Within rVV10, Cu2ZrTe3 [P21/m] is found to have a V/N of 26 Å3/atom.
Measurements on Cu2CdSnSe4 (I-42m) find a volume of 24.26 Å³/atom (diffraction). Within PET-OMat-S (machine-learned potential), Cu2CdSnSe4 (copper cadmium tin selenide) [Amm2] is found to have a V/N of 26 Å3/atom.
In experiments on MoCaBa2O6 (Fm-3m), the volume is 14.71 Å³/atom (diffraction). Within r2SCAN, MoCaBa2O6 [I4/m] is found to have a V/N of 15 Å3/atom.
IrRu [P-3m1] (biaxial ε∥ = -1%, (0001) plane) was studied in MACE-MPA-0 (machine-learned potential), where its V/N equals 14 Å3/atom.
Within r2SCAN, Ta2Ni3PdAu2 [I212121] is found to have a V/N of 14 Å3/atom.
Sc3Cu2Hg [P4/mmm] was studied in HSE06, where its V/N equals 19 Å3/atom.
In experiments on unstrained TiO2 (Pbca), the volume is 10.72 Å³/atom (diffraction). Within GFN1-xTB (tight binding), brookite titania ([100] axis strained uniaxially by +1.5%) is found to have a V/N of 10 Å3/atom.
Experimentally, BiPO4 (P21/m) has a volume of 13.44 Å³/atom (diffraction). Within PBEsol, BiPO4 (bismuth(III) phosphate) [I41/amd] is found to have a V/N of 13 Å3/atom.